Calculated properties

Formula	Space group	Case	Functional	Result	expt.
hexagonal close-packed lithium	-	+1.5% uniaxial deformation along [0001]	DFT-r2SCAN	near-Fermi-level density of states (DOS, window half-width ≈ 0.2 eV) 0.454 states/eV per atom; mean Fermi velocity ⟨vF⟩ 8.526 10⁵ m/s; unscreened plasma energy averaged over polarisation directions 6.770 eV; ħω_p,ab 6.816 eV; intraband plasma frequency ωp (E ∥ c) 6.677 eV; direction-averaged ρλ 9.836 10⁻¹⁶ Ω m²	unstrained Li (Im-3m): plasma energy 6.4 eV (by fitting optical data), plasma energy 6.4 eV (Drude fit to optical data)
2H-copper gallium oxide	P6_3/mmc, hexagonal	-	DFT (LDA)	theoretical direct band gap 1.781 eV	CuGaO2 (Pna21): band gap 1.47 eV (powder, diffuse reflectance absorption edge)
B2 LuAg	-	-	DFT-r2SCAN	B0 82 GPa	-
ordered Si0.5Ge0.25Sn0.25	P-4m2, tetragonal	biaxial ε∥ = -0.5%, (001) plane	DFT-r2SCAN	a-axis length 4.061 angstrom; c-axis length 5.822 angstrom; density 4.280 g/cc; nearest-neighbor distance averaged over all atoms 2.468 angstrom; distance from silicon to the closest atom in its first coordination shell 2.437 angstrom; longest Si bond length in the first coordination shell 2.563 angstrom	-